Calculated properties

compound & space group & case & theory & remark & result & observed \\
\hline
(100)-oriented TaVO5 surface & Pmn2_1 & thickness t = 3.8 Å & PBE & - & electron affinity 4.72 eV & - \\
β-indium monoselenide & P6_3/mmc & two-dimensional structure, 1-layer & PBEsol+D3(BJ) & - & electron affinity 4.45 eV & InSe (layered, R3m): electron affinity = 4.45 eV (few layers) \\
cobalt & Fm-3m & - & WC & - & net moment 1.62 μB/atom & saturation moment per atom = 1.7 μB (fcc, approximate value) \\
Pt5AlP & P4/mmm & neutral Al(P), supercell of 28 atoms & PBEsol & - & mean outward shift of the defect site's first shell of neighbours 0.041 Å; largest shift of a host atom 0.041 Å & - \\
lanthanum oxide & C2/m & neutral V(O) (4-fold site), (10-10) biaxial strain ε = -2.4%, 30-atom cell, O-rich limit & PBEsol & doubtful: it includes the strain energy of another functional's geometry & defect formation energy 6.82 eV & - \\
NbWSe4 & Cm & sheet, 1 layer & PBE & doubtful: it includes the strain energy of another functional's geometry & energy of formation -0.68 eV/atom & - \\
(110)-oriented tetragonal tungsten disilicide surface & - & thickness t = 15.9 Å & PBEsol & - & work function 4.38 eV & WSi2 (I4/mmm): work function = 4.7 eV (300 K) \\
(111)-oriented L12 Fe3Pt surface & Pm-3m & thickness t = 8.5 Å & WC & doubtful: it includes the strain energy of another functional's geometry & surface energy 2.22 J/m2 & - \\
Ga6PN5 & P31m & - & PBEsol & - & mean electron mass 0.15 m_e & - \\
Li3N & P6/mmm & neutral Li vacancy (2-fold site), 32-atom cell & r2SCAN & doubtful & net spin moment of the cell 1 μB & - \\
Pt3PdGeSi3 & Pm & Al(Si) (next to 2 Ge, 1 Pd and 5 Pt), 16.7% Al-doped & PBEsol & - & density of states within about 0.4 eV of the Fermi level 0.240 states/eV per atom & - \\
Fe2AlGaF10 & C2/m & - & PBE+D2 & - & calculated band gap 0.57 eV & - \\
ZrMoS4 & Cm & two-dimensional structure, 2-layer & PBE & - & calculated band gap 0.00 eV & - \\
AlIn4Ga3N8 & P-4 & - & PBE & - & volume 13.6 Å³/atom & - \\
CaCu5-type YNi5 & - & - & r2SCAN & doubtful: it includes the strain energy of another functional's geometry & energy of formation -0.30 eV/atom & formation enthalpy = -204 kJ/mol, or -0.353 eV/atom (298 K, aluminium solution calorimetry) \\
AlB2N3 & I-4m2 & Cd(Al), site fraction 1/5 & PBEsol & - & lattice constant a 2.707 Å; lattice constant c 12.26 Å; mean distance from the doped site to its 4 nearest neighbours 2.044 Å; change in volume per atom 2.852 % & - \\